Simulation summary

C₁₀H₁₁NO₄ in P-1 by r²SCAN+rVV10 shifted to the HSE06 gap -> refractive index n (λ → ∞) 1.76, ε∞ 3.10, refractive index at a wavelength of 589 nm 1.82, long-wavelength birefringence 0.448, refractive-index anisotropy at 589 nm 0.544, Abbe value 15
BaSeS₂ in C2/c by r²SCAN+rVV10 shifted to the HSE06 gap -> refractive index n (λ → ∞) 2.39, ε∞ 5.73, refractive index at a wavelength of 589 nm 2.60, long-wavelength birefringence 0.545, refractive-index anisotropy at 589 nm 0.705, direct optical absorption onset E_onset at 1 μm⁻¹ 2.01 eV
TlAlI4 in P21/c by r²SCAN+rVV10 shifted to the HSE06 gap -> refractive index n (λ → ∞) 2.08, ε∞ 4.34, refractive index at a wavelength of 589 nm 2.17, long-wavelength birefringence 0.016, refractive-index anisotropy at 589 nm 0.020, Abbe value 18
Th(HPO₃)₂ in P-3m1 by r²SCAN+rVV10 shifted to the HSE06 gap -> refractive index n (λ → ∞) 1.65, ε∞ 2.73, refractive index at a wavelength of 589 nm 1.67, long-wavelength birefringence 0.056, refractive-index anisotropy at 589 nm 0.059, Abbe value 59
cesium strontium mercury fluoride (CsSrHgF₆) in Imma by r²SCAN shifted to the HSE06 gap -> refractive index n (λ → ∞) 1.67, ε∞ 2.80, refractive index at a wavelength of 589 nm 2.01, long-wavelength birefringence 0.325, refractive-index anisotropy at 589 nm 0.850, direct optical absorption onset E_onset at 1 μm⁻¹ 2.27 eV
La2MgTiO6 in R-3 by r²SCAN shifted to the HSE06 gap -> refractive index n (λ → ∞) 2.12, ε∞ 4.48, refractive index at a wavelength of 589 nm 2.17, long-wavelength birefringence 0.055, refractive-index anisotropy at 589 nm 0.057, Abbe value 33
cubic CsSnI3 in Pm-3m by r²SCAN+rVV10 shifted to the HSE06 gap -> refractive index n (λ → ∞) 2.93, ε∞ 8.59, refractive index at a wavelength of 589 nm 2.77, direct optical absorption onset E_onset at 1 μm⁻¹ 0.55 eV, theoretical absorption onset energy minus bandgap 0.06 eV, direct optical absorption onset E_onset at 10 μm⁻¹ 1.54 eV
NaTlWF6 in P-31c by r²SCAN+U shifted to the HSE06 gap -> refractive index n (λ → ∞) 1.58, ε∞ 2.49, refractive index at a wavelength of 589 nm 1.60, long-wavelength birefringence 0.005, refractive-index anisotropy at 589 nm 0.007, direct optical absorption onset E_onset at 1 μm⁻¹ 3.73 eV
(NH₄)₂VF₅ in Pnma by r²SCAN+U+rVV10 shifted to the HSE06 gap -> refractive index n (λ → ∞) 1.49, ε∞ 2.21, refractive index at a wavelength of 589 nm 1.50, long-wavelength birefringence 0.027, refractive-index anisotropy at 589 nm 0.029, Abbe value 77
MnFe₂I₆Br₂ in P-3 by r²SCAN+U+rVV10 shifted to the HSE06 gap -> refractive index n (λ → ∞) 2.21, ε∞ 4.89, refractive index at a wavelength of 589 nm 2.93, long-wavelength birefringence 0.051, refractive-index anisotropy at 589 nm 0.406, direct optical absorption onset E_onset at 1 μm⁻¹ 2.13 eV
cesium copper aluminum fluoride (Cs₂CuAl₃F₁₂) in R-3m by r²SCAN shifted to the HSE06 gap -> refractive index n (λ → ∞) 1.45, ε∞ 2.09, refractive index at a wavelength of 589 nm 1.45, long-wavelength birefringence 0.004, refractive-index anisotropy at 589 nm 0.004, Abbe value 94
SrVH₂O in I4/mcm by r²SCAN shifted to the HSE06 gap -> refractive index n (λ → ∞) 2.17, ε∞ 4.72, refractive index at a wavelength of 589 nm 2.28, long-wavelength birefringence 0.069, refractive-index anisotropy at 589 nm 0.096, Abbe value 13
NaTl₂AsF₆ in Fm-3m by r²SCAN shifted to the HSE06 gap -> refractive index n (λ → ∞) 1.80, ε∞ 3.25, refractive index at a wavelength of 589 nm 1.84, Abbe value 31, direct optical absorption onset E_onset at 1 μm⁻¹ 4.92 eV, theoretical absorption onset energy minus bandgap 0.02 eV
C₃H₆AuIN₂S in P2₁/c by r²SCAN+rVV10 shifted to the HSE06 gap -> refractive index n (λ → ∞) 2.04, ε∞ 4.18, refractive index at a wavelength of 589 nm 2.14, long-wavelength birefringence 0.132, refractive-index anisotropy at 589 nm 0.169, Abbe value 15
CdCN₃H₆I₃ in Cc by r²SCAN+rVV10 shifted to the HSE06 gap -> refractive index n (λ → ∞) 1.89, ε∞ 3.55, refractive index at a wavelength of 589 nm 1.95, long-wavelength birefringence 0.086, refractive-index anisotropy at 589 nm 0.092, Abbe value 20
Ba₂Zn₂(PO₄)₂(TeO₃) in P2₁/c by r²SCAN shifted to the HSE06 gap -> refractive index n (λ → ∞) 1.75, ε∞ 3.07, refractive index at a wavelength of 589 nm 1.77, long-wavelength birefringence 0.036, refractive-index anisotropy at 589 nm 0.039, Abbe value 46
thallium silver hafnium telluride (Tl₂Ag₂HfTe₄) in C2/m by r²SCAN+rVV10 shifted to the HSE06 gap -> refractive index n (λ → ∞) 3.65, ε∞ 13.3, refractive index at a wavelength of 589 nm 4.50, long-wavelength birefringence 0.427, refractive-index anisotropy at 589 nm 0.755, direct optical absorption onset E_onset at 1 μm⁻¹ 0.71 eV
C₂₆H₂₇NO₄ in P1 by r²SCAN+rVV10 shifted to the HSE06 gap -> refractive index n (λ → ∞) 1.72, ε∞ 2.96, refractive index at a wavelength of 589 nm 1.76, long-wavelength birefringence 0.113, refractive-index anisotropy at 589 nm 0.122, Abbe value 26
TlPmGeS₄ in P2₁/m by r²SCAN+rVV10 shifted to the HSE06 gap -> refractive index n (λ → ∞) 2.46, ε∞ 6.07, refractive index at a wavelength of 589 nm 2.60, long-wavelength birefringence 0.093, refractive-index anisotropy at 589 nm 0.100, Abbe value 14
La₂MoO₄(SeO₃)₂ in P-1 by r²SCAN shifted to the HSE06 gap -> refractive index n (λ → ∞) 1.96, ε∞ 3.85, refractive index at a wavelength of 589 nm 2.00, long-wavelength birefringence 0.052, refractive-index anisotropy at 589 nm 0.054, Abbe value 33
C₁₀H₁₀Br₄ in P2₁/c by r²SCAN+rVV10 shifted to the HSE06 gap -> refractive index n (λ → ∞) 1.89, ε∞ 3.56, refractive index at a wavelength of 589 nm 1.95, long-wavelength birefringence 0.262, refractive-index anisotropy at 589 nm 0.312, Abbe value 18
AgMn(SO₄)₂ in C2/m by r²SCAN+U shifted to the HSE06 gap -> refractive index n (λ → ∞) 2.00, ε∞ 4.02, refractive index at a wavelength of 589 nm 2.95, long-wavelength birefringence 0.258, refractive-index anisotropy at 589 nm 1.801, direct optical absorption onset E_onset at 1 μm⁻¹ 1.84 eV
PdTiF6 in R-3 by r²SCAN shifted to the HSE06 gap -> refractive index n (λ → ∞) 1.69, ε∞ 2.85, refractive index at a wavelength of 589 nm 1.72, long-wavelength birefringence 0.026, refractive-index anisotropy at 589 nm 0.031, Abbe value 25
strontium lanthanum oxide (Sr₂La₂O₅) in Cmce by r²SCAN shifted to the HSE06 gap -> refractive index n (λ → ∞) 2.00, ε∞ 3.98, refractive index at a wavelength of 589 nm 2.03, long-wavelength birefringence 0.033, refractive-index anisotropy at 589 nm 0.038, Abbe value 38
K2Na2F5 in C2/m by r²SCAN shifted to the HSE06 gap -> refractive index n (λ → ∞) 1.59, ε∞ 2.52, refractive index at a wavelength of 589 nm 1.79, long-wavelength birefringence 0.609, refractive-index anisotropy at 589 nm 1.034, direct optical absorption onset E_onset at 1 μm⁻¹ 2.64 eV
MgCu2P4 in Fddd by r²SCAN shifted to the HSE06 gap -> refractive index n (λ → ∞) 3.61, ε∞ 13.0, refractive index at a wavelength of 589 nm 4.39, long-wavelength birefringence 0.159, refractive-index anisotropy at 589 nm 0.387, direct optical absorption onset E_onset at 1 μm⁻¹ 1.06 eV
GdHO in F-43m by r²SCAN shifted to the HSE06 gap -> refractive index n (λ → ∞) 2.09, ε∞ 4.37, refractive index at a wavelength of 589 nm 2.14, Abbe value 28, direct optical absorption onset E_onset at 1 μm⁻¹ 4.88 eV, theoretical absorption onset energy minus bandgap 0.19 eV
rubidium cerium actinium oxide (Rb₃CeAc₂O₆) in C2/m by r²SCAN+U shifted to the HSE06 gap -> refractive index n (λ → ∞) 1.83, ε∞ 3.35, refractive index at a wavelength of 589 nm 1.87, long-wavelength birefringence 0.065, refractive-index anisotropy at 589 nm 0.067, direct optical absorption onset E_onset at 1 μm⁻¹ 3.33 eV
SrTeSe2 in Cmc21 by r²SCAN+rVV10 shifted to the HSE06 gap -> refractive index n (λ → ∞) 2.94, ε∞ 8.64, refractive index at a wavelength of 589 nm 3.27, long-wavelength birefringence 0.726, refractive-index anisotropy at 589 nm 0.922, direct optical absorption onset E_onset at 1 μm⁻¹ 0.98 eV
zinc gallium oxide (ZnGa₂O₄) in Imma by r²SCAN shifted to the HSE06 gap -> refractive index n (λ → ∞) 1.90, ε∞ 3.62, refractive index at a wavelength of 589 nm 1.93, long-wavelength birefringence 0.011, refractive-index anisotropy at 589 nm 0.010, Abbe value 40; vs experiment: ZnGa2O4 (Fd-3m): electronic permittivity 3.78 (single crystal, infrared ellipsometry); ZnGa2O4 (spinel, Fd-3m): refractive index 1.936 (single crystal, at 800 nm, ellipsometry)
Cu2BeBr4 in I-42m by r²SCAN shifted to the HSE06 gap -> refractive index n (λ → ∞) 1.94, ε∞ 3.75, refractive index at a wavelength of 589 nm 1.98, long-wavelength birefringence 0.010, refractive-index anisotropy at 589 nm 0.012, Abbe value 28
magnesium aluminum vanadium sulfide (MgAlVS₄) in Imma by r²SCAN shifted to the HSE06 gap -> refractive index n (λ → ∞) 2.41, ε∞ 5.82, refractive index at a wavelength of 589 nm 2.67, long-wavelength birefringence 0.248, refractive-index anisotropy at 589 nm 0.699, direct optical absorption onset E_onset at 1 μm⁻¹ 2.02 eV